DFT results

Pb2FeNbO6 (space group P4/mmm), (100) biaxial strain, ε = -1.5%
functional: PBEsol
unit-cell edge length c: 7.788 Å
D_calc: 9.030 g/cm³
average distance from each atom to its closest neighbor: 2.082 Å
shortest bond length from O to its first coordination sphere: 1.934 Å
largest O–ligand distance in the first coordination shell: 1.998 Å
(100) out-of-plane strain: 1.078 %
lab value: unstrained PbNb0.5Fe0.5O3 (alloy, rhombohedral perovskite, R3m): density = 8.47 g/cm³ (ceramic, 298 K, X-ray density, X-ray diffraction)

Ba2Zr6BCl17 (space group I4/m), (110) biaxial strain, ε = +2.4%
functional: PBEsol
unit-cell edge length c: 10.08 Å
D_calc: 3.578 g/cm³
average distance from each atom to its closest neighbor: 2.537 Å
shortest bond length from Zr to its first coordination sphere: 2.281 Å
largest Zr–ligand distance in the first coordination shell: 2.715 Å
(110) out-of-plane strain: -1.517 %
lab value: unstrained Ba2Zr6BCl17 (I4/m): a = 11.473, c = 9.881 Å (diffraction)

Ni4AgCuSn2 (space group P4/mmm), [100] axis strained uniaxially by -0.5%
functional: PBEsol
unit-cell edge length c: 6.354 Å
D_calc: 9.918 g/cm³
average distance from each atom to its closest neighbor: 2.574 Å
shortest bond length from Ag to its first coordination sphere: 2.654 Å
largest Ag–ligand distance in the first coordination shell: 3.177 Å
avg. transverse strain εT: 0.236 %

Bi2Sb2Se3Te3 (space group R3m), (0001) biaxial strain, ε = -2%
functional: PBE+D3(BJ)
unit-cell edge length c: 59.56 Å
D_calc: 7.283 g/cm³
average distance from each atom to its closest neighbor: 2.964 Å
shortest bond length from Sb to its first coordination sphere: 2.962 Å
largest Sb–ligand distance in the first coordination shell: 2.997 Å
(0001) out-of-plane strain: 2.150 %